First-principles data

formula & symmetry & system & method & remark & result & measured \\
\hline
monoclinic CdMg4ZnTe6 & Cm & - & r2SCAN & - & formation enthalpy -0.88 eV per atom & - \\
rhombohedral Mg2NiCu3 & R-3m & calcium replacing magnesium (CaMg), 1 in 8 & PET-MAD-S 1.6 (machine-learned potential) & - & substitution energy 0.05 eV & - \\
monoclinic CdHg2S3(010) surface & Cc & 12.4 Å film & HSE06 & - & theoretical band-gap energy 1.53 eV & - \\
monoclinic RhIr2Te6 & C2/m & bismuth replacing tellurium (BiTe) (next to 3 Ir), 4.17% Bi & r2SCAN & - & mean density of states in a window of roughly ±0.4 eV centred on EF 0.281 states/eV per atom & - \\
CoNiGeSi & Pmm2 & (110) surface, 4.4 Å film & PBEsol & - & mean density of states in a window of roughly ±0.2 eV centred on EF 0.920 states/eV per atom & - \\
BaPtAl2 & R3m & neutral Al vacancy (site 1 of 2), 32-atom cell, from the pure elements & PBEsol & doubtful & formation enthalpy 1.56 eV & - \\
tetragonal Nb14VPt & P4/mmm & titanium replacing niobium (Ti_Nb) (site 1 of 5), 1 in 28 & r2SCAN & - & mean density of states in a window of roughly ±0.4 eV centred on EF 1.069 states/eV per atom & - \\
SnTe2 & Pa-3 & (110) surface, 5.3 Å film & LDA & - & EA 3.95 eV & - \\
Hf3NbAl2C2 & P3m1 & (11-20) surface, 6.4 Å film & HISS & - & mean density of states in a window of roughly ±0.2 eV centred on EF 0.387 states/eV per atom & - \\
Ra2BiSb3O12 & C2 & - & r2SCAN & - & formation enthalpy -1.96 eV per atom & - \\
trigonal Nb2CN & P3m1 & - & HSE06 & - & mean density of states in a window of roughly ±0.4 eV centred on EF 0.327 states/eV per atom & - \\
In7AlAs8 & I-4m2 & Sn substituting for In (site 2 of 2), 1 in 14 & r2SCAN & doubtful & substitution energy 1.17 eV & - \\
BaGdO2 & C2/m & - & BEEF-vdW & - & magnetic moment 1.70 μ_B/atom & - \\
Ta3Mo & Pmma & - & WC & - & mean density of states in a window of roughly ±0.2 eV centred on EF 0.930 states/eV per atom & - \\
trigonal Ta3Nb3W2C4 & P3m1 & lead replacing tantalum (PbTa) (site 2 of 3), 1 in 12 & PBEsol & - & substitution energy 4.16 eV & - \\
NiWO4 & P21/c & - & PET-OMat-S (machine-learned potential) & - & K0 162 GPa & NiWO4 (monoclinic wolframite, P2/c): bulk modulus 137 GPa (powder, high-pressure synchrotron XRD) \\